First-principles data

Task: estimate the PET-MAD-S 1.6 (machine-learned potential) result for B1 In1 P1 Sb1 (No. 156).
Answer: compression modulus 77 GPa

Task: estimate the DFT-HSE06 result for marcasite iron disulfide.
Answer: computed bandgap energy 2.1 eV

Q: What does Stillinger-Weber (force field) give for S1 Se2 Te1 Zn4 (No. 6) (1/1 superlattice)?
A: The cell volume per atom is 24 Å³/atom.

Q: What does DFT-PBE give for rutile SnO2 (P42/mnm)?
A: The cell volume per atom is 12 Å³/atom.
Experimentally, it has a volume of 11.92 Å³/atom (diffraction).

Q: What does PBE+D3(BJ) give for a sheet of Bi2 Se1 Te2?
A: The electron affinity (EA) is 4.4 eV.

Task: estimate the DFT-PBEsol result for Al2 As2 Ga1 N2 Sb1 (No. 156) (1/1 superlattice).
Answer: formation enthalpy -0.1 eV per atom

Q: What does PET-OMat-S (machine-learned potential) give for MnCoPtNi (P4/mmm)?
A: The second-order elastic constant C<sub>44</sub> is 120.1 GPa, the max. Γ phonon freq. (computed cell) is 256.6 cm^-1, the isotropic Poisson ratio (VRH) is 0.270, the polycrystalline longitudinal sound velocity is 4.848 km/s, the speed of sound (shear waves, polycrystal) is 2.721 km/s and the θ<sub>D</sub> from elastic constants is 387.9 K.

Task: estimate the rev-vdW-DF2 result for a sheet of P1 Te2 Ti2.
Answer: work function φ 5.1 eV

Q: What does GW (G0W0 from LDA) give for 2H-WSe2 (P63/mmc)?
A: The computed bandgap energy is 1.2 eV.
Experiment gives it a band gap of 1.2 eV (n-type).

Q: What does DFT-r2SCAN give for Co4 Hf1 Zr1 (No. 216) (1/1 superlattice)?
A: The cell volume per atom is 13 Å³/atom.

Q: What does PBE+D3(BJ) give for MoTeSe (R3m)?
A: The computed bandgap energy is 0.6 eV.

Task: estimate the WC result for a sheet of titanium diselenide (2L, θ = 180°, Se atop Ti).
Answer: electron affinity (EA) 5.7 eV

Q: What does DFT-PBEsol give for hcp palladium (No. 194)?
A: The cell volume per atom is 15 Å³/atom.
In experiments on Pd (Fm-3m), the volume is 14.75 Å³/atom (diffraction).

Task: estimate the PET-OMat-S (machine-learned potential) result for ZrTiSi2 (Pmc21) (4 + 4 superlattice).
Answer: compression modulus 139 GPa

Q: What does PBE+D3(BJ) give for Cd1 Mg1 Te4 Zn2 (No. 156) (1/1 superlattice) (remark: doubtful: it includes the strain energy of another functional's geometry)?
A: The formation enthalpy is -0.4 eV per atom.

Q: What does DFT-PBEsol give for As1 Os1 P1 (No. 18) (2/2 superlattice)?
A: The average bond length from As to its 4 closest atoms is 2.430 angstrom.